First-principles data

HfPt$_{4}$S$_{4}$Se$_{6}$ (Cm)
functional: r2SCAN+D3(BJ)
atomic volume: 21.5 Å³/atom

Li$_{4}$SnSiS$_{6}$ (P1)
functional: DFT-PBEsol
atomic volume: 20.4 Å³/atom

Sb2O3 (Pccn)
functional: DFT-r2SCAN
atomic volume: 16.8 Å³/atom
lab value: volume = 16.50 Å³/atom (diffraction)

Ba-122 (BaFe$_{2}$As$_{2}$)
functional: DFT-PBEsol
atomic volume: 19.1 Å³/atom
lab value: volume = 20.43 Å³/atom (293 K, diffraction)

ZrNbNi2Ge4 (P4mm)
functional: PET-OMat-S (machine-learned potential)
atomic volume: 15.7 Å³/atom

YNiSiN (P4/nmm)
functional: DFT-PBEsol
atomic volume: 13.3 Å³/atom

CsI$_{2}$Br (Pnma)
functional: SevenNet-l3i5 (machine-learned potential)
atomic volume: 48.9 Å³/atom

Nb$_{4}$Mo$_{3}$Ni (Pmmm)
functional: DFT-PBEsol
atomic volume: 15.8 Å³/atom

KNa2GaH6 (Fm-3m)
functional: DFT-PBEsol
atomic volume: 14.1 Å³/atom

Ti$_{4}$W$_{4}$Co$_{4}$Ni$_{3}$Pt (Immm)
functional: DFT-r2SCAN
atomic volume: 13.2 Å³/atom

FeCo$_{2}$Ga$_{4}$ (I4/mmm)
functional: DFT-r2SCAN
remark: doubtful
atomic volume: 13.2 Å³/atom

RuPtCuAl (Pmmm)
functional: BEEF-vdW
atomic volume: 13.8 Å³/atom

Ir3Sn4 (R-3m)
functional: DFT-r2SCAN
atomic volume: 20.3 Å³/atom

Mg2BeTeSeS (Cm)
functional: DFT-PBEsol
atomic volume: 23.6 Å³/atom

MgTiTa (P4/nmm)
functional: DFT-r2SCAN
atomic volume: 19.2 Å³/atom

CoPt2Ni (P4/mmm)
functional: DFT-PBEsol
atomic volume: 12.9 Å³/atom

Ni$_{3}$ZnAl$_{2}$ (P4/mmm)
functional: DFT-PBEsol
atomic volume: 11.6 Å³/atom

Zr2PtS6 (C2/m)
functional: PET-OMat-S+D3(BJ) (machine-learned potential)
atomic volume: 20.9 Å³/atom

YNi4Sn6 (I-42m)
functional: MACE-MPA-0 (machine-learned potential)
atomic volume: 19.8 Å³/atom

Pt2Sn5 (R-3m)
functional: DFT-r2SCAN
atomic volume: 23.8 Å³/atom

ZrTiZnGa (I$\bar{4}$m2)
functional: PET-MAD-S 1.6 (machine-learned potential)
atomic volume: 16.9 Å³/atom

Ta$_{4}$Nb$_{5}$ (I4/mmm)
functional: DFT-r2SCAN
atomic volume: 18.0 Å³/atom

CdHgTe2 (Fdd2)
functional: DFT-PBEsol
atomic volume: 34.4 Å³/atom

Sr$_{2}$AuCu (P2$_{1}$/m)
functional: DFT-r2SCAN
atomic volume: 28.8 Å³/atom

Ti$_{3}$Pd$_{4}$ (I4/mmm)
functional: DFT-PBEsol
atomic volume: 15.2 Å³/atom

LaScO$_{3}$ (R3c)
functional: DFT-PBEsol
atomic volume: 13.2 Å³/atom
lab value: LaScO3 (Pnma): volume = 13.31 Å³/atom (diffraction)

SrNbNO2 (I4cm)
functional: TPSS
remark: doubtful: the pseudopotential, basis or grid may have caused an error
atomic volume: 13.7 Å³/atom

K$_{4}$Au$_{2}$PSb (Amm2)
functional: MACE-MPA-0 (machine-learned potential)
atomic volume: 32.2 Å³/atom

Hf5Sb4 (I4/m)
functional: DFT-PBEsol
atomic volume: 23.9 Å³/atom

TiTaIr$_{2}$Co$_{4}$ (Pmm2)
functional: DFT-PBEsol
atomic volume: 12.4 Å³/atom

Ca$_{3}$Zn$_{9}$InGa$_{2}$ (Fmm2)
functional: SevenNet-0 (machine-learned potential)
atomic volume: 20.0 Å³/atom

Al$_{12}$Co$_{2}$Ni (C2/m)
functional: DFT-PBEsol
atomic volume: 14.9 Å³/atom